Computed values

Calculations on LaFeO3 (space group Pm-3m) with DFT (PBE) yield an E<sub>f</sub> of -2.38 eV/atom. Experimentally, LaFeO3 (Pnma) has a formation enthalpy of -1374 kJ/mol (298 K).

Calculations on SnGeSeTe (space group R3m, rhombohedral) with DFT (r2SCAN) yield an E<sub>f</sub> of -0.21 eV/atom.

With MACE-MPA-0 (machine-learned potential), we obtain for HfRuSi (space group F-43m, cubic) an E<sub>f</sub> of -0.46 eV/atom.

With DFT (LDA), we obtain for Ti<sub>3</sub>PtSi<sub>4</sub> (space group Pm, monoclinic) (remark: doubtful: it includes the strain energy of another functional's geometry) an E<sub>f</sub> of -0.65 eV/atom.

Calculations on Ge4S2SeTe (space group Pm) with rev-vdW-DF2 yield an E<sub>f</sub> of -0.23 eV/atom.

With PET-OMat-S (machine-learned potential), we obtain for GdYSb2 (space group R-3m) an E<sub>f</sub> of -1.17 eV/atom.

With MACE-MPA-0 (machine-learned potential), we obtain for ThPt<sub>2</sub> (space group Fd-3m, cubic) an E<sub>f</sub> of -1.00 eV/atom.

With DFT (LDA), we obtain for YSi<sub>2</sub>VO<sub>8</sub> (space group I-4m2, tetragonal) an E<sub>f</sub> of -2.91 eV/atom.

With DFT (PBEsol), we obtain for Cd2SSe (space group Cm) (Cm order with 50% unlike pairs) (remark: doubtful: it includes the strain energy of another functional's geometry) an E<sub>f</sub> of -0.58 eV/atom.

Calculations on Hf<sub>3</sub>Ti<sub>3</sub>Al<sub>6</sub>C<sub>10</sub> (space group P-3m1, trigonal) with PET-OMat-S (machine-learned potential) yield an E<sub>f</sub> of -0.56 eV/atom.

With DFT (PBE), we obtain for Nb<sub>4</sub>VN<sub>5</sub> (space group R-3m, rhombohedral) an E<sub>f</sub> of -1.02 eV/atom.

With DFT (r2SCAN), we obtain for LiAl2 (space group Fm-3m) an E<sub>f</sub> of 0.23 eV/atom.